Computed values

Compound; Symmetry; Case; Functional; Calculated band-gap energy [eV]; experimental value
galena (PbS); -; (001) facet, d_slab = 17.7 Å; DFT-PBE; 1.00; bulk PbS (Fm-3m): band gap 0.41 eV (bulk)
(010) NiCoSi2 surface; #26; d_slab = 23.0 Å; DFT-PBEsol; 0.00; -
(110) Hf2CN surface; #123; d_slab = 9.1 Å; rev-vdW-DF2; 0.00; -
beta-Si3N4; P63/m; -; HSE06@PBE; 5.75; Si3N4 (amorphous): band gap 5.0 eV (approximate value)
WK2Br3Cl3; #42; -; DFT-PBE; 0.00; -
IrSbS; #31; -; PBE0@PBE; 1.79; -
(100) matlockite-type BaHCl surface; -; d_slab = 10.9 Å; DFT-PBE; 3.38; -
In2Te3; #166; free-standing 2D crystal, 2 ML; vdW-DF-cx; 0.00; bulk In2Te3 (F-43m): band gap 1.0 eV (298 K)
(11-20) Bi2Mg2Sr surface; #164; d_slab = 4.8 Å; DFT-PBE; 1.29; -
zinc-blende CdO; -; -; r2SCAN0; 1.92; CdO (Fm-3m): optical gap 2.5 eV (direct)
Nb2ZrN3; #38; -; SCAN; 0.00; -
alpha-CsCl; -; -; HSE06@PBE; 6.64; band gap 8.3 eV
orthorhombic perovskite NbKO3; -; -; PBE0@PBE; 4.73; -
r-BN; R3m; sheet, 2 layers; hybrid DFT (HSE06); 5.71; BN (R3m): optical gap 6.15 eV (film, 1 layer, 4 K, deep-UV reflectance contrast)
Ga3Co; #136; -; revPBE; 0.00; band gap 0 eV (tetragonal, a metal, no gap)
(110) rock-salt PbSe surface; #225; d_slab = 8.8 Å; DFT (r2SCAN); 1.40; bulk PbSe (halite, Fm-3m): band gap 0.27 eV